Computed values

At the r2SCAN+D3 level, Re₂C (P6₃/mmc, no. 194) shows a bulk modulus K of 434 GPa. In the lab, it shows a bulk modulus of 405 GPa (powder XRD under compression).

According to r2SCAN0, hexagonal ReB₂ (P6₃/mmc, no. 194) has a bulk modulus K of 380 GPa. In the lab, it shows a bulk modulus of 334 GPa.

According to MS2, Reuss's bound, as under hydrostatic pressure, CsH2PO4 (P21/m) has a bulk modulus K of 21 GPa.

At the LAK level, pseudobrookite MgTi₂O₅ shows a bulk modulus K of 177 GPa. When it is measured, the bulk modulus is 165 GPa (karrooite, pseudobrookite type, ordered cations, isothermal, K' fixed at 4, high-pressure X-ray diffraction).

At the PBEsol, Reuss's bound, as under hydrostatic pressure level, paraelectric SbSI shows a bulk modulus K of 17 GPa.

According to SCAN, Bi₂MnTe₄ (R3̄m, no. 166) has a bulk modulus K of 25 GPa.

At the rev-vdW-DF2 level, Fe2P (P-62m) shows a bulk modulus K of 218 GPa. As measured, Fe2P (P-62m) has a bulk modulus of 165 GPa (powder).

At the r2SCAN0 level, MnB4 (P21/c) shows a bulk modulus K of 287 GPa. In experiments on it, the bulk modulus is 254 GPa (monoclinic, Peierls-distorted, synchrotron powder X-ray diffraction in diamond anvil cell).

At the DFT (PBEsol) level, K2Hg(CN)4 (Fd-3m) shows a bulk modulus K of 16 GPa.

According to rev-vdW-DF2, CdSb (Pbca, no. 61) has a bulk modulus K of 42 GPa.

At the optB88-vdW level, B2 CsBr shows a bulk modulus K of 17 GPa. Experiment gives it a bulk modulus of 15.9 GPa (single crystal, 260 K, from single-crystal elastic constants).

At the MS2 level, diamond-cubic Ge (Fd3̄m, no. 227) shows a bulk modulus K of 74 GPa. In experiments on it, the bulk modulus is 75 GPa (diamond, single crystal, adiabatic).

At the vdW-DF3-opt2 level, rutile NiF2 (P42/mnm) shows a bulk modulus K of 119 GPa. When NiF2 (P42/mnm) is measured, the bulk modulus is 120.71 GPa (rutile, 300 K, adiabatic, Hill average from single-crystal elastic constants, ultrasonic pulse).

At the rev-vdW-DF2, Reuss's bound, as under hydrostatic pressure level, orthorhombic CsPbBr₃ (remark: it relaxed far from the starting structure) shows a bulk modulus K of 16 GPa. Experimentally, it has a bulk modulus of 15.5 GPa.

According to r2SCAN0, rock-salt LiBr (Fm-3m) has a bulk modulus K of 28 GPa. Measurements on it find a bulk modulus of 23.8 GPa (rocksalt, 293 K).

According to PBEsol, Reuss's bound at 300 K, on the crystal relaxed again in that, antifluorite Mg₂Pb has a bulk modulus K of 35 GPa. When it is measured, the bulk modulus is 38.6 GPa (Voigt average from measured stiffnesses).